ordered Cd0.75Zn0.25O (space group R3m) / HSE06 hybrid DFT / computed band gap: 1.1 eV; vs lab value: Cd0.75Zn0.25O (alloy, Fm-3m): optical gap = 2.8 eV